Calculated properties

rhombohedral Hg4Mg3Se7 (space group R3m) (ordering with R3m symmetry, 43% of pairs unlike) was studied in r2SCAN meta-GGA, where its cell volume per atom equals 28.1 Å³ per atom.
Within DFT (PBEsol), Ti3Cu (space group Pm-3m) is found to have a cell volume per atom of 15.1 Å³ per atom. Experimentally, Ti3Cu (P4/mmm) has a volume of 15.53 Å³/atom (diffraction).